tantalum cobalt boride Ta₃Co₂B₅ [C2/m]; PBE; volume: 10.0 Å³/atom
LiF [Pm-3n]; r2SCAN; volume: 12.2 Å³/atom; vs experimental value: LiF (Fm-3m): volume = 8.17 Å³/atom (diffraction)
alpha-PbCl2-type MnF₂; r²SCAN+U+rVV10; volume: 10.6 Å³/atom; vs experimental value: MnF2 (P42/mnm): volume = 13.11 Å³/atom (diffraction)
gallium aluminum antimonide GaAlSb₂ [P-4m2]; LDA; volume: 28.1 Å³/atom
SiOS [Pm]; r2SCAN; volume: 20.4 Å³/atom
yttrium manganese germanide YMnGe [P6₃/mmc]; r2SCAN; volume: 20.1 Å³/atom; vs experimental value: YMnGe (Pnma): volume = 19.69 Å³/atom (diffraction)
cobalt niobium nitride Co₃NbN₄ [P-43m]; r2SCAN; volume: 11.2 Å³/atom
Eu₂IBrF₂ [P2₁/m]; r²SCAN+rVV10; volume: 23.3 Å³/atom
InAlTeO₆ [P2]; r2SCAN; volume: 11.0 Å³/atom
calcium osmium rhodium boride CaOsRh₂B₂ [Cmmm]; r2SCAN; volume: 13.1 Å³/atom
OsRhSb₅Se [P1]; r²SCAN+rVV10; volume: 24.3 Å³/atom
rubidium gold oxide Rb₃AuO [Cmcm], non-spin-polarized; r2SCAN; volume: 32.2 Å³/atom; vs experimental value: Rb3AuO (Pm-3m): volume = 33.29 Å³/atom (diffraction)
Sc₄AlSn intermetallic [P-6m2]; PBE; volume: 22.1 Å³/atom
sodium tin sulfide Na₂SnS₃ [Cc]; PBEsol; volume: 24.2 Å³/atom
TaOF₃ [P2₁2₁2₁]; r²SCAN+rVV10; volume: 14.5 Å³/atom
CoGeF₈ [Imm2]; r²SCAN+U; volume: 11.5 Å³/atom